Simulation summary

Calculations on hexagonal barium disilicide (BaSi2) [P6/mmm] (at a pressure of 1.5 GPa) with RPBE yield a density of states within about 0.2 eV of the Fermi energy of 0.639 states/eV per atom. With PBE0@PBE, we obtain for tetragonal lithium hydroxide (LiOH) [P4/nmm] (-0.8% axial strain in the [110] direction) a calculated E_gap of 6.94 eV. Calculations on L12 PtNi3 [Pm-3m] (at the lattice parameters of PtCu3) with DFT-PBEsol yield a density of states within about 0.2 eV of the Fermi energy of 1.659 states/eV per atom, a mean Fermi velocity ⟨v_F⟩ of 2.510 10⁵ m/s, a spin polarization near the Fermi level of -68.17 %, a Hill-averaged shear modulus G_H of 87.53 GPa, a VRH-averaged elastic modulus E of 225.9 GPa and an elastic constant C11 of 257.9 GPa. With DFT-PBE, we obtain for BP [P63/mmc] a mean atomic volume of 10.3 Å^3/atom. Measurements on BP (F-43m) find a volume of 11.68 Å³/atom (diffraction).